GGA-PBEsol gives Mg2BiN3 (space group Cmc21) (remark: doubtful) a mean electronic relative permittivity of 7.853 and a long-wavelength refractive index (mean over directions) of 2.802. PET-OMat-S (machine-learned potential) predicts that Na2Hf2O5 (space group C2/m) (+0.75% strain applied along the [100] axis) has a volume of 17.1 Å³ per atom. PET-OMAD-S (machine-learned potential) predicts that scheelite-type RbTcO4 (space group I41/a) has a shear modulus (Hill average) of 8.36 GPa, a Young's modulus (Hill average) of 21.95 GPa, an elastic constant C11 of 29.44 GPa, an elastic constant C12 of 16.52 GPa, an elastic constant C13 of 14.30 GPa and an elastic constant C33 of 26.95 GPa. HSEsol+SOC gives HfNb2C2 (space group Immm) a volume of 13.5 Å³ per atom. HSE predicts that Pd3Cu (space group P63/mmc) has a lowest optical phonon at the zone centre (negative if imaginary) of 76.19 cm⁻¹. r²SCAN predicts that La4Lu2O9 (space group P3m1) has a lowest optical phonon at the zone centre (negative if imaginary) of 46.13 cm⁻¹. GGA-PBEsol gives ordered Sn0.8Ge0.2Te (space group I4) (shear strain of +2.25% between the [100] and [001] directions) (remark: doubtful: the gap is so narrow that the bands may be crossed or inverted) a theoretical smallest direct gap of 0.149 eV. rSCAN gives RuCu (space group P4/mmm) (constrained to the RuIr lattice) a density of states within about 0.2 eV of the Fermi level of 0.859 states/eV per atom, a mean Fermi velocity of 4.290 10⁵ m/s, a spin polarisation near the Fermi level of 21.88 % and a largest spin moment on one atom of 1.481 μB. r²SCAN+D3(BJ)-ATM predicts that rhombohedral Ba2BiSbO6 has a static dielectric constant of 29.3. GGA-PBEsol predicts that Ti3TaGe2 (space group P2/m) has a volume of 15.6 Å³ per atom. PET-MAD-S 1.6+D3(BJ) (machine-learned potential) gives SrSc2S4 (space group I422) (remark: without LO-TO splitting) a highest zone-center phonon of 402 cm⁻¹. GGA-PBEsol predicts that ordered AlAs0.5Sb0.5 (space group R3m) has a volume of 25.9 Å³ per atom. GGA-PBEsol gives Na2LiTlI4 (space group Cmmm) (+0.5% (010) biaxial strain) a lowest optical phonon at the zone centre (negative if imaginary) of 31.41 cm⁻¹, a mean electronic relative permittivity of 4.407 and a long-wavelength refractive index (mean over directions) of 2.099. r²SCAN gives SbGa3N3As (space group P3m1) (remark: without LO-TO splitting) a highest zone-center phonon of 654 cm⁻¹. PET-MAD-S 1.6 (machine-learned potential) gives Ag2ZnSnTe4 (space group I-42m) a formation energy of -0.27 eV per atom. GGA-PBEsol predicts that NbV2CN2 (space group Amm2) has a bulk modulus of 325 GPa. GGA-PBEsol predicts that PbSi3CGe3 (space group Amm2) (+0.75% biaxial strain in the (010) plane) (remark: without LO-TO splitting) has a highest zone-center phonon of 635 cm⁻¹. MS-PBEl predicts that ordered Cd0.2Hg0.4Zn0.4Se (space group R3m) (+3.6% (0001) biaxial strain) has a volume of 28.3 Å³ per atom. r²SCANh gives InVO4 (space group F-43m) a volume of 26.2 Å³ per atom. In the lab, InVO4 (Cmcm) shows a volume of 13.53 Å³/atom (diffraction). GGA-PBEsol gives LaRu2GeP (space group I4mm) (-1% biaxial strain in the (001) plane) a volume of 17.2 Å³ per atom. BLYP gives NiGe (space group P4/nmm) a volume of 14.5 Å³ per atom. Experiment gives NiGe (Pnma) a volume of 13.40 Å³/atom (diffraction). SCAN+rVV10 predicts that PtCu2Al3 (space group Cmmm) has a formation energy of -0.65 eV per atom. LDA predicts that ordered PbCdS1.5Te0.5 (space group Pm) (+4.5% strain applied along the [010] axis) has an energy relative to the unstrained cell of 6.327 meV/atom and a uniaxial stress, positive in tension of 1.572 GPa. HISS predicts that Sn2Ge4SeTe5 (space group P3m1) has a volume of 28.8 Å³ per atom. GGA-PBEsol gives Cu3AsSe4 (space group I-42m) (-0.8% uniaxial strain along [001]) a lowest optical phonon at the zone centre (negative if imaginary) of 60.59 cm⁻¹. r²SCAN predicts that MgZn3Se2Te2 (space group Cm) has a formation energy of -0.83 eV per atom. MS1 predicts that TaTi2N3 (space group P63mc) (remark: doubtful: it includes the strain energy of another functional's geometry) has a formation energy of -1.11 eV per atom. r²SCAN+D3(BJ) gives InGaS3 (space group Cmc21) (-2% strain applied along the [100] axis) (remark: without LO-TO splitting) a highest zone-center phonon of 395 cm⁻¹. MACE-MPA-0 (machine-learned potential) gives IrPdNi2Ge2 (space group P4mm) (remark: without LO-TO splitting) a highest zone-center phonon of 265 cm⁻¹. GFN1-xTB (tight binding) gives Si2CGe (space group Fmm2) (remark: without LO-TO splitting) a highest zone-center phonon of 601 cm⁻¹. GGA-PBEsol gives YZn4Ag (space group F-43m) a formation energy of -0.21 eV per atom. r²SCAN predicts that TiNbMoIr (space group F-43m) has a lowest optical phonon at the zone centre (negative if imaginary) of 181.2 cm⁻¹.